When monoclinic PbSnGe4S2Te4 (Cm, monoclinic) is calculated with HSE (remark: doubtful: it includes the strain energy of another functional's geometry), the mixing enthalpy with respect to P3m1 SnGe2STe2 and P3m1 PbGe2STe2 is -2.223 meV per atom.
When trigonal cadmium mercury zinc telluride Cd2HgZn3Te6 (P3m1, trigonal) is calculated with optB86b-vdW, the computed smallest valence-to-conduction band gap at the same k-point is 0.279 eV.
We ran mBEEF on zinc-blende CaO and found that its volume per atom is 18.4 Å^3/atom. In the lab, CaO (Fm-3m) shows a volume of 13.91 Å³/atom (diffraction).
We ran AM05 on Ba4SbTe2Cl (I4/mmm) and found that its ΔH_f is -1.68 eV atom⁻¹.
When monoclinic Mo3S5Te (Cm, monoclinic) is calculated with rev-vdW-DF2, the hole effective mass (harmonic mean over directions) is 0.898 m_0.
When GePb2 (P3m1) is calculated with GGA-PBEsol, the ΔH_f is 0.33 eV atom⁻¹.
We ran TPSS on MAX-phase Nb2GeC (with the lattice vectors of Nb2AuC) and found that its average DOS within approximately ±0.2 eV of the Fermi level is 0.524 states/eV per atom.
When monoclinic scandium indium gallium sulfide Sc6InGa2S3 (C2/m, monoclinic) is calculated with vdW-DF3-opt2, the volume per atom is 19.4 Å^3/atom.
We ran r²SCAN+rVV10 on monoclinic bismuth bromide BiBr3 (C2/m, monoclinic) (remark: without LO-TO splitting) and found that its highest Γ-point phonon frequency is 167 cm⁻¹.
We ran GGA-PBEsol on cubic scandium indium oxide Sc6In2O (Fm-3m, cubic) and found that its Hill-averaged Poisson ratio is 0.263, its longitudinal sound speed in the polycrystalline material is 5.438 km s⁻¹, its polycrystalline transverse sound velocity is 3.085 km s⁻¹ and its Debye characteristic temperature from elastic data is 379.8 K.
When tetragonal SrMgZn5 intermetallic (I-4m2, tetragonal) is calculated with r²SCAN, the volumetric mass density is 5.654 g/cm3, the avg. NN distance r_NN is 2.677 Å, the lattice parameter a is 6.904 Å, the c is 5.408 Å and the mean radius of the first coordination shell around the zinc site is 2.902 Å.
When hexagonal LaPt3Al2 intermetallic (P6/mmm, hexagonal) is calculated with r²SCAN, the c-axis resistivity–mean free path product is 6.657 10⁻¹⁶ Ω m².
We ran HISS on tetragonal niobium ruthenium silicide NbRuSi (I4mm, tetragonal) and found that its average DOS within approximately ±0.2 eV of the Fermi level is 0.432 states/eV per atom and its average v_F is 5.263 10⁵ m/s.
We ran r²SCAN+D3(BJ) on monoclinic La3H2FCl6 (Cm, monoclinic) (remark: doubtful) and found that its hole effective mass (harmonic mean over directions) is 4.290 m_0.
We ran GGA-PBEsol on orthorhombic potassium zirconium fluoride KZrF5 (Immm, orthorhombic) (biaxially strained by -0.5% in the (001) plane) and found that its computed band gap E_g is 6.14 eV.
We ran DFT-LDA on SnCu (R-3m) (remark: doubtful) and found that its average v_F is 12.78 10⁵ m/s.
When cubic Nb3Mo intermetallic (Fm-3m, cubic) is calculated with HSE, the computed band gap E_g is 0.00 eV.
We ran HSE on rhombohedral yttrium thallium telluride YTlTe2 (R-3m, rhombohedral) and found that its computed band gap E_g is 1.17 eV.
When Sn2PtSe6 (P-31m) (-0.75% biaxial strain in the (0001) plane) is calculated with DFT-LDA, the wavenumber of the lowest-lying optical phonon at the Brillouin zone centre (negative if imaginary) is 48.44 cm⁻¹.
When tetragonal magnesium indium tin nitride MgIn2SnN4 (I-42m, tetragonal) is calculated with r²SCAN, the hole effective mass (harmonic mean over directions) is 0.229 m_0.
When tetragonal strontium platinum gallium germanide Sr2Pt2GaGe (P4mm, tetragonal) is calculated with GGA-PBEsol, the average DOS within approximately ±0.2 eV of the Fermi level is 0.687 states/eV per atom, the shear modulus (VRH average) is 18.33 GPa, the isotropic Young's modulus in the Voigt–Reuss–Hill (VRH) scheme is 48.46 GPa, the elastic constant C11 is 92.65 GPa, the elastic constant C12 is 9.66 GPa and the elastic constant C13 is 35.31 GPa.
When tetragonal tantalum carbide Ta4C (I41/amd, tetragonal) (with the lattice vectors of V4C) is calculated with r²SCAN, the average DOS within approximately ±0.2 eV of the Fermi level is 0.532 states/eV per atom.
When monoclinic NiCuGe3O8 (Cm, monoclinic) is calculated with r²SCAN, the largest local magnetic moment (spin contribution) is 1.677 μ_B.
We ran GGA-PBEsol on orthorhombic ordered CsFe2Se1.5S0.5 (Amm2, orthorhombic) and found that its ΔH_f is -0.60 eV atom⁻¹.